Calculated properties

A neutral native O interstitial (Oᵢ) in Ba₂HfNbO₆ in P4/mmm (calculated in a cell of 30 atoms) was studied in DFT-LDA, where its density of states within about 0.4 eV of the Fermi energy equals 0.065 states/eV per atom.

Within HSE06@PBE, GaAlO₃ (101̄1) in R3̄ (8.1 Å slab) is found to have an ionization energy of 8.62 eV.

Within DFT-LDA, a two-dimensional structure of Zr₂SSe₃ in Cm (3-layer) is found to have a hole effective mass (harmonic mean over directions) of 0.166 mₑ.

Within DFT-LDA, the (110) surface of herzenbergite (SnS) (9.5 Å slab) is found to have an ionization energy of 5.42 eV. Experiment gives SnS (Pnma) an ionisation energy of 4.71 eV (single crystal, 300 K, XPS).

Within PET-OMat-S (machine-learned potential), the (110) surface of NiAu in P4/mmm (8.3 Å film) is found to have a surface energy σ of 1.37 J/m2.

Pb₂SSe in R3̄m was studied in mBJ, where its calculated maximum bandgap in the neighbourhood of the Fermi energy equals 1.071 eV and its calculated HOMO-LUMO energy gap ΔE_HL equals 1.071 eV. In the lab, PbS0.5Se0.5 (alloy, Fm-3m) shows a band gap of 0.33 eV (300 K).

Within DFT-LDA, InGaZnO₄ (112̄0) in R3m (4.9 Å slab) is found to have a calculated minimum vertical band gap of 1.216 eV. When bulk InGaZnO4 (R-3m) is measured, the band gap is 3.5 eV (single crystal).

Within PET-OMat-S (machine-learned potential), Ge on the Sb site (GeSb) in half-Heusler ScNiSb in F4̄3m (1/8 substitution) is found to have an energy of substitution of 0.44 eV.

Within r²SCAN+rVV10, Mo on the W site (MoW) (next to 3 S and 3 Te) in W₂S₂SeTe in P3m1 (1/8 substitution) (remark: doubtful: it includes the strain energy of another functional's geometry) is found to have an energy of substitution of -0.50 eV.

As substituting for S in CuAl2O2S2 in Imma (1 in 8) was studied in DFT (PBEsol), where its density of states within about 0.4 eV of the Fermi energy equals 0.260 states/eV per atom.

Within PET-OMAD-S (machine-learned potential), BaSrGa₃Al in P3m1 is found to have a bulk modulus K of 39 GPa.

Within DFT (PBE), a neutral Ge vacancy defect (VGe) in WGeSi in I4mm ((001)-oriented, in-plane biaxial strain of -1%, supercell size 27 atoms) is found to have a density of states within about 0.4 eV of the Fermi energy of 0.339 states/eV per atom.

A slab model of the (110) surface of GaBi (around 11 angstroms thick, outermost bismuth swapped out for antimony) was studied in r2SCAN meta-GGA, where its E_vac − E_CBM equals 4.35 eV.

Within PW91, a neutral Ge vacancy defect (VGe) (site 2 of 3) in SnGe₃Si₂N₈ in Pm (28-atom host supercell, chemical potentials taken from the elemental phases) (remark: doubtful: it includes the strain energy of another functional's geometry) is found to have a formation energy of 8.45 eV.

Within DFT (PBEsol), Au₂P₃TeI₂ in Pm is found to have a density of states within about 0.4 eV of the Fermi energy of 0.496 states/eV per atom.

Rb2KF3 in C2/c was studied in DFT (PBE) (remark: doubtful), where its hole effective mass (harmonic mean over directions) equals 2.731 mₑ.